First-principles data

According to GGA-PBEsol, Ba2CoSe2O6Cl2 (Pnnm, No. 58) (-1.5% uniaxial strain along [010], other dimensions held) has a largest spin moment on one atom of 2.537 μB, an energy relative to the unstrained cell of 0.981 meV/atom and a uniaxial stress, positive in tension of -0.970 GPa. According to GGA-PBE, V6Co16GeSi6 (Fm-3m) has a largest spin moment on one atom of 0.000 μB. At the PBE+U level, KNaMnF5 (C2/m) shows a largest spin moment on one atom of 3.840 μB. At the HSE level, pyrophanite (MnTiO3) (R-3) shows a largest spin moment on one atom of 4.145 μB. Experiment gives it an ordered moment of 4.55 μB (I, for Mn, neutron diffraction). At the r2SCAN0 level, a sheet of manganese dibromide (+0.5% biaxial strain in its plane) shows a largest spin moment on one atom of 4.620 μB. According to r²SCAN, LiCrSiO4 (Pnma, No. 62) has a largest spin moment on one atom of 2.900 μB. According to r²SCAN, NaCrSiO4 (P2_13, No. 198) has a largest spin moment on one atom of 2.780 μB. According to PBE0, LiCoF4 (P2_1/c, No. 14) (-2% uniaxial strain along [100]) (remark: not the ground state) has a largest spin moment on one atom of 3.170 μB. Experiment gives unstrained LiCoF4 (P21/c) an ordered moment of 3.62 μB (for Co, 2 K, neutron powder diffraction). According to PBE+U, BiNi3F12 (Im-3m, No. 229) has a largest spin moment on one atom of 1.720 μB. According to GGA-PBEsol, HfWV2O8 (Pmmm) (remark: doubtful) has a largest spin moment on one atom of 1.337 μB. According to PBE+U, AgMnTi2F11 (C2/m, No. 12) has a largest spin moment on one atom of 4.680 μB. According to r²SCAN, RbKNi2F6 (P4/mmm) has a largest spin moment on one atom of 1.730 μB. According to PBE+U, MnSe2O5 (C2/c, No. 15) has a largest spin moment on one atom of 4.630 μB. At the r²SCAN level, Ba4SrV5O15 (P1, No. 1) shows a largest spin moment on one atom of 1.640 μB. According to r²SCAN, Cr2OF5 (C2, No. 5) has a largest spin moment on one atom of 2.670 μB. According to GGA-PBE, HgMnSi (F-43m, No. 216) (remark: not the ground state) has a largest spin moment on one atom of 4.064 μB. At the WC level, neodymium oxide chloride (Cmme, No. 67) shows a largest spin moment on one atom of 2.960 μB. According to PBE+U, K3V3O8 (P-3m1, No. 164) has a largest spin moment on one atom of 1.830 μB. According to PBE+U, Cu2FeSiTe4 (Fmm2, No. 42) (-0.8% biaxial strain in the (001) plane) has a largest spin moment on one atom of 3.526 μB. At the LDA level, Fe5Pt3Ni2 (P2/m) shows a largest spin moment on one atom of 2.593 μB. According to r²SCAN, Ag4CoO3 (Cc) has a largest spin moment on one atom of 2.560 μB. At the LDA level, CaNi4O8 (R-3m, No. 166) (-2.4% biaxial strain in the (0001) plane) shows a largest spin moment on one atom of 1.152 μB. According to r²SCAN, SrLiFeO3 (P2/m, No. 10) has a largest spin moment on one atom of 2.692 μB. According to LDA+U, hematite (iron sesquioxide) (remark: doubtful: the run may have ended in a false, metastable or unconverged electronic or spin state) has a largest spin moment on one atom of 4.111 μB. Measurements on it find an ordered moment of 4.9 μB (hematite, for Fe, bulk).